tetragonal KHF₂ by r²SCAN+D4 => calculated energy gap 8.04 eV
H-phase Ti₂CS by rVV10 => formation energy -1.24 eV/atom
Heusler Co2MnSi (Fm-3m) by DFT (PBEsol) => formation energy -0.45 eV/atom; vs lab value: formation enthalpy -169.6 kJ/mol (powder, 298 K, high-temperature direct synthesis calorimetry)
SbSBr (Pnma, #62), r2SCAN+rVV10 optimized structure by G0W0@HSE06 => calculated minimum direct band gap 2.99 eV; vs lab value: band gap 2.22 eV (SbSI type)
PdSe (P4₂/mbc, #135) by r²SCANh => formation energy -0.46 eV/atom
Cu3Au-type PdCu₃ by DFT (PBE) => atomic volume 12.9 Å^3/atom; vs lab value: volume 12.56 Å³/atom (diffraction)
Rb₅Li₆B₁₁O₂₂ (C2, #5) by DFT (PBE) => unit-cell edge length a 11.839 Å, lattice constant b 7.179 Å, length of lattice vector c 14.033 Å, β 107.91 deg
defect chalcopyrite ZnIn₂Te₄, r2SCAN+rVV10 optimized structure by evGW0 => calculated energy gap 2.03 eV; vs lab value: band gap 1.4 eV (roughly, a direct gap, at an unstated temperature, by optical absorption)
rhombohedral Sb (R3̄m, #166) by r²SCAN+D4 => C33 39.3 GPa, C44 36.3 GPa, C66 38.5 GPa; vs lab value: C33 42.7 GPa (trigonal, single crystal, 298 K, adiabatic), C44 39.5 GPa (α-As type), C66 34.2 GPa (single crystal, 298 K)
ErPt3 (Pm-3m) by optB88-vdW => formation energy -1.11 eV/atom; vs lab value: formation enthalpy -374.4 kJ/mol (powder, direct synthesis calorimetry)
Sr(NO₃)₂ (Pa3̄, #205) by LAK => calculated minimum direct band gap 4.46 eV
Li2Pt3B (P4332) by r²SCAN+rVV10, corrected for spin-orbit coupling => formation energy -0.54 eV/atom